DFT results

compound  symmetry  experimental value  functional  remark  formation enthalpy [eV atom⁻¹]
MgCd5O6  P3m1, #156  -  GGA-PBE  -  -1.25
CsKS  F-43m, #216  -  PBE+D3(BJ)  doubtful: it includes the strain energy of another functional's geometry  -1.12
YH3O3  P6_3/m, #176  formation enthalpy -1435 kJ/mol (298 K)  WC  doubtful: it includes the strain energy of another functional's geometry  -2.11
In4Ga2As3P3  P1, #1  -  WC  doubtful: it includes the strain energy of another functional's geometry  -0.24
Ta3Nb4W  Pmmm, #47  -  GGA-PBEsol  -  -0.01
Bi4SeS4Te  Cm, #8  -  PET-OMat-S+D3(BJ) (machine-learned potential)  -  -0.37
ScCu2N2I  P-6m2, #187  -  DFT-LDA  doubtful: it includes the strain energy of another functional's geometry  -0.47
Mo2S2SeTe  Cm, #8  -  PET-OMat-S+D3(BJ) (machine-learned potential)  -  -0.73
TiSnGe4Si2O16  Pmm2, #25  -  SCAN  doubtful: it includes the strain energy of another functional's geometry  -2.27
C54 TiGe2  -  -  r²SCAN  doubtful: it includes the strain energy of another functional's geometry  -0.40
Zr2VCoH6  Amm2  -  MACE-MPA-0 (machine-learned potential)  -  -0.40
Ga5AlP4As2  P3m1  -  GGA-PBEsol  -  -0.38
CuSn4  Ccce, #68  -  MACE-MPA-0 (machine-learned potential)  -  0.03
SnGeO4  Cmmm, #65  -  BLYP  doubtful: it includes the strain energy of another functional's geometry  -1.27
α-MgCl2  -  formation enthalpy -641.7 kJ/mol (298 K, reviewed thermochemical data)  PBE+D3(BJ)  -  -2.01
NbSbF  R3m, #160  -  GGA-PBEsol  -  -1.06
In3Ga2As5  Imm2, #44  -  GGA-PBEsol  -  -0.23
RuNiSi2  Pmn2_1, #31  -  GGA-PBE  -  -0.57
SnO2  P63/mmc  SnO2 (tetragonal, P42/mnm): formation enthalpy -580.7 kJ/mol (298 K)  MACE-MPA-0 (machine-learned potential)  -  -1.36
wulfenite (PbMoO4)  I41/a  formation enthalpy -1051.9 kJ/mol (wulfenite, 298.15 K)  GGA-PBEsol  -  -1.92
K3BiO3  P2_13, #198  -  PBE+D3(BJ)  doubtful: it includes the strain energy of another functional's geometry  -1.43
Hg2ZnTe3  Cc, #9  -  GGA-PBEsol  -  -0.23
Al4BSb2As3  Imm2  -  GGA-PBEsol  -  -0.09
MgZnPI  P3m1, #156  -  GGA-PBEsol  -  -0.45